First-principles data

DFT-HSE06 predicts that CdZn2S3 (Cc) has a calculated smallest direct band-gap energy E$_g$,dir of 2.87 eV and a calculated energy gap including spin-orbit interaction of 2.85 eV.
DFT-r2SCAN gives Lu2MgSe4 (Fd-3m) a calculated smallest direct band-gap energy E$_g$,dir of 1.89 eV.
DFT-HSE06 predicts that GeSiSe$_3$ (No. 12) has a calculated smallest direct band-gap energy E$_g$,dir of 1.45 eV and a calculated energy gap including spin-orbit interaction of 1.41 eV.
DFT-HSE06 gives arsenopyrite-type OsAsS a calculated smallest direct band-gap energy E$_g$,dir of 2.15 eV and a calculated energy gap including spin-orbit interaction of 1.73 eV. In the lab, it shows an optical gap of 1.3 eV (298 K, approximate, diffuse reflectance).
DFT-HSE06 gives PbMg(BO$_3$)$_2$ (No. 148) a calculated smallest direct band-gap energy E$_g$,dir of 3.92 eV.
r2SCAN+U predicts that Mn$_3$(PO$_4$)$_2$ (No. 14) has a calculated smallest direct band-gap energy E$_g$,dir of 3.84 eV.
DFT-HSE06 gives monoclinic double perovskite Sr$_2$ScNbO$_6$ a calculated smallest direct band-gap energy E$_g$,dir of 4.61 eV.
DFT-HSE06 gives β-Li$_3$PO$_4$ (No. 31) a calculated smallest direct band-gap energy E$_g$,dir of 8.12 eV. In the lab, Li3PO4 (Pnma) shows an optical gap of 8.37 eV (single crystal, 78 K, optical absorption edge at K = 100 cm-1).